DFT results

- hexagonal NbB$_{2}$, +2.4% shear strain between [11-20] and [0001]: DFT-PBEsol (remark: without LO-TO splitting) highest optical phonon frequency at Γ 810 1/cm
- alpha-FeSi$_{2}$, -1.6% biaxial strain in the (001) plane: DFT-r2SCAN softest optical mode frequency at q = 0 (negative if unstable) 246.6 1/cm
- Mg2GeO4 in Imma: optPBE-vdW electron band mass 0.37 m_e
- rubidium indium iodide (Rb$_{3}$In$_{2}$I$_{5}$) in C2/m, monoclinic: DFT-HSE06 calculated band-gap energy 3.2 eV
- Al$_{4}$SbBi$_{3}$ in P$\bar{4}$3m, cubic: rSCAN enthalpy of formation -0.1 eV per atom
- potassium iridium selenide (KIrSe$_{2}$) in R$\bar{3}$m, rhombohedral: PET-OMat-S+D3(BJ) (machine-learned potential) isotropic shear modulus μ (Hill approximation) 37.15 GPa, E$_{VRH}$ 93.11 GPa, C$_{11}$ 150.2 GPa, C$_{12}$ 39.01 GPa, C$_{13}$ 36.90 GPa, C$_{33}$ 73.16 GPa
- yttrium scandium indium nitride (YSc$_{2}$InN$_{4}$) in Cmmm, orthorhombic, -0.5% biaxial strain in the (001) plane: DFT-PBEsol (remark: without LO-TO splitting) highest optical phonon frequency at Γ 628 1/cm
- CsRb2CeCl6 in R3: DFT-PBEsol magnetic moment 0.1 μB/atom
- francium gold sulfide (FrAuS) in Cmcm, orthorhombic: DFT-PBEsol electron band mass 0.24 m_e
- MgPd2Cd3 in P6/mmm: PET-OMat-S (machine-learned potential) bulk elastic modulus 71 GPa
- HfNiCuIn in F-43m, -3% biaxial strain in the (001) plane, other dimensions held: DFT-HSE06 calculated band-gap energy 0.0 eV
- 3R-MoSe$_{2}$ in R3m, rhombohedral: DFT (LDA) volume 20 Å³/atom
- W$_{2}$MnS$_{4}$Se$_{2}$ in P3m1, trigonal: PBEsol+SOC (remark: not the ground state) magnetic moment 0.2 μB/atom
- Cs2SrMgBr6 in Fm-3m: MACE-MPA-0 (machine-learned potential) isotropic shear modulus μ (Hill approximation) 9.82 GPa, E$_{VRH}$ 25.39 GPa, C$_{11}$ 39.24 GPa, C$_{12}$ 11.02 GPa, C$_{44}$ 7.68 GPa, Poisson's ratio (Hill) 0.293
- Na$_{2}$HgSiS$_{4}$ in I$\bar{4}$2m, tetragonal, on the lattice of Ag2HgSiS4: DFT-PBEsol (remark: without LO-TO splitting) highest optical phonon frequency at Γ 544 1/cm
- MgHfIrIn in F-43m: WC electron band mass 1.04 m_e
- Zn3WN4 in I-42m, -2% biaxial strain in the (100) plane: DFT (LDA) strain-induced change in total energy 5.892 meV atom⁻¹, mean in-plane normal stress in the tension-positive convention -4.065 GPa
- lithium cadmium aluminum telluride (LiCdAlTe$_{3}$) in Cm, monoclinic: GAM bulk elastic modulus 25 GPa
- copper manganese selenide (Cu$_{4}$MnSe$_{4}$) in I$\bar{4}$2m, tetragonal, at 4 GPa: DFT-r2SCAN density of states N(E) averaged over approximately E$_{F}$ ± 0.2 eV 0.429 states/eV per atom, spin polarization ratio near the Fermi energy 47.50 %, maximum spin magnetic moment on a single atom 3.804 Bohr magnetons
- Ru$_{3}$RhSn$_{8}$ intermetallic in P422, tetragonal, +2% biaxial strain in the (100) plane: DFT-HSE06 calculated band-gap energy 0.0 eV
- A15 V$_{3}$As: DFT-r2SCAN enthalpy of formation -0.5 eV per atom
- CaMg2P2 in P-3m1: vdW-DF3-opt1 calculated band-gap energy 1.3 eV
- zinc tantalum niobium nitride (Zn$_{4}$TaNbN$_{6}$) in Cm, monoclinic: GAM harmonic mean of the directional hole effective masses 1.737 m_e
- cubic BAs, -1% biaxial strain in the (110) plane: DFT-PBEsol volume 13 Å³/atom [measured: unstrained BAs (F-43m): volume = 13.63 Å³/atom (diffraction)]